DFT results

| compound | space group | case | functional | result | observed |
|---|---|---|---|---|---|
| TbNiAl4Ge2 | R-3m | - | DFT (r2SCAN) | bulk modulus B 95 GPa | - |
| LaY4Te6 | Cmcm | - | r²SCAN+rVV10 | E_form -1.68 eV per atom | - |
| MgZn2O3 | Imm2 | - | G₀W₀@r²SCAN (with r²SCAN's spin-orbit coupling added) | calculated lowest direct energy gap at the G0W0 level including spin–orbit interaction 3.83 eV; calculated difference between the direct and fundamental band gaps (G0W0+SOC) 0.00 eV | - |
| ordered Ba0.5Ca0.5Ga2 | P6/mmm | - | DFT (r2SCAN) | magnetization M 0.00 Bohr magnetons per atom | - |
| Ba6Mn5O13 | C2 | - | DFT (r2SCAN) | largest atomic magnetic moment 3.90 μB; net magnetization 0.00 T; FM stabilisation energy against the most favourable competing order -269 meV per magnetic atom | - |
| MgAl2SnP4 | I-4 | - | DFT (r2SCAN) | r2SCAN-calculated ε_inf 7.92 | - |
| Ti2Mo2CN3 | P6_3/mmc | spin-orbit: if heavy | isotropic Eliashberg theory in r²SCAN | isotropic Migdal–Eliashberg critical temperature 1.3 K | - |
| BaMoO4 | Pnma | - | r²SCAN+U | calculated band gap 4.84 eV | BaMoO4 (I41/a): optical gap 4.43 eV (at an unstated temperature, by optical absorption, on a single crystal) |
| CuGaGe2N4 | I-4 | temperature: 300 | r²SCAN+rVV10 | lattice thermal conductivity along the c axis at 300 K (BTE, r2SCAN) 26.99 W/mK; Δκ_L/κ_L from natural to isotopically pure composition (r2SCAN+vdW, 300 K) 3.0 % | - |
| Sr3MgSi2O8 | C2/c | temperature: 300 | hybrid DFT (HSE06) | lattice thermal conductivity (LTC) along the highest-LTC direction, HSE06-BTE, 300 K 1.94 W/mK; isotropic average of κ_l at 300 K in the absence of isotopic disorder (HSE06 Boltzmann transport calculation) 1.74 W/mK; HSE06-BTE ratio of four-phonon to total scattering for heat-conducting modes at T = 300 K 18.2 %; phonon mean free path at 50% cumulative lattice thermal conductivity at 300 K (BTE, HSE06) 3.1 nm; a-axis lattice thermal conductivity at 300 K (BTE, HSE06) 1.87 W/mK; HSE06-BTE κ_l ∥ b at 300 K 1.63 W/mK | - |
| GdBiCr2O6 | Pmc2_1 | - | hybrid DFT (HSE06) | calculated minimum direct band gap 4.26 eV; calculated band gap including spin-orbit coupling 3.90 eV | - |
| AsP | Pnma | carriers: electrons, per-atom: 0.1 | DFT (r2SCAN) | T_c at 0.1 e/atom electron doping (r2SCAN) 4.6 K; T_c (anisotropic, r2SCAN, 0.1 e⁻/atom doping) 4.6 K; r2SCAN λ_ep at 0.1 e⁻/atom doping 0.64; logarithmic average phonon frequency ω_log at a doping of 0.1 electrons per atom in r2SCAN 16.2 meV | - |
| Tc3O8 | P4/mmm | - | r²SCAN, with independent particles | extinction coefficient κ of the film at a wavelength of 365 nm 1.57; refractive index n of the film at 365 nm 2.44 | - |
| SrCaNi2H6 | P4/mmm | - | DFT (r2SCAN) | V/N 9.2 Å³ per atom | - |
| chalcopyrite CuAlS2 | - | - | DFT (r2SCAN) | r2SCAN-calculated ε_inf 5.99 | - |
| AlIrSe3 | R-3 | - | r²SCAN+rVV10 | magnetization M 0.00 Bohr magnetons per atom | - |
| Sn5Sb6 | P4/nmm | - | r²SCAN, from the Fermi surface | direction-averaged plasma frequency 7.09 eV | - |
| AlSb | Pm-3n | - | DFT (r2SCAN) | r2SCAN-calculated ε_inf 7.96 | AlSb (F-43m): electronic permittivity 10.3 (286 K) |
| LiBaN | Pnma | temperature: 300 | hybrid DFT (HSE06) | phonon thermal conductivity along c at 300 K from Boltzmann transport calculations with the HSE06 hybrid functional 1.67 W/mK | - |
| Bi4Te5S | R-3m | (10-14) surface | r²SCAN+rVV10 | surface energy γ 0.52 J/m2 | - |
| Ca3Fe2O7 | P2_1 | - | DFT (r2SCAN) | E_form -2.44 eV per atom | - |
| trirutile CoTa2O6 | - | - | r²SCAN+U | shear modulus G 91 GPa; elastic modulus 238 GPa | - |
| GeIrSe | Pbca | - | a fit to the RPA's screening (on r²SCAN's bands) | inverse screening length μ 1.38 Å⁻¹ | - |
| Bi2TeS2 | R3m | - | phonons at Γ and the response to a field (r²SCAN+rVV10) | static dielectric constant used in AMSET 62.3; polar phonon effective energy ħω_eff 26 meV | - |
| Ni3C | R-3c | - | DFT (r2SCAN) | volumetric mass density 8.15 g/cm^3; formation energy ΔE_cp relative to the most competing phases 76 meV atom⁻¹; atomization energy per atom 5.32 eV per atom; density of states at the Fermi level 0.67 per eV per atom | Ni3C (trigonal, R-3c): density 7.957 g/cm³ |
| ScBi | P6_3/mmc | - | DFT (r2SCAN) | room-temperature resistivity 24.0 μΩ-cm | - |
| Ti2SeS | P-6m2 | - | DFT (r2SCAN) | volumetric mass density 5.39 g/cm^3; formation energy ΔE_cp relative to the most competing phases 11 meV atom⁻¹; atomization energy per atom 5.17 eV per atom; density of states at the Fermi level 0.17 per eV per atom | - |
| Mg19Zn8N18 | I4/mmm | gap: own, wavelength: 193, period: 100, width: 30, height: 150 | Meep, on r²SCAN | wire grid polarizer contrast ratio at 193 nm 20.0 dB; transmission of the wire grid at 193 nm 28 % | - |
| SnTa2O6 | C2/c | - | HSEsol | magnetization M 0.00 Bohr magnetons per atom | - |
| Ru3OsSi4 | R-3m | (10-14) surface | DFT (r2SCAN) | E_vac − E_F 4.66 eV | - |
| LaP | P6_3/mmc | - | hybrid DFT (HSE06) | calculated band gap 0.22 eV | - |
| Pd2InSn | Fm-3m | - | DFT (r2SCAN) | magnetization M 0.00 Bohr magnetons per atom | - |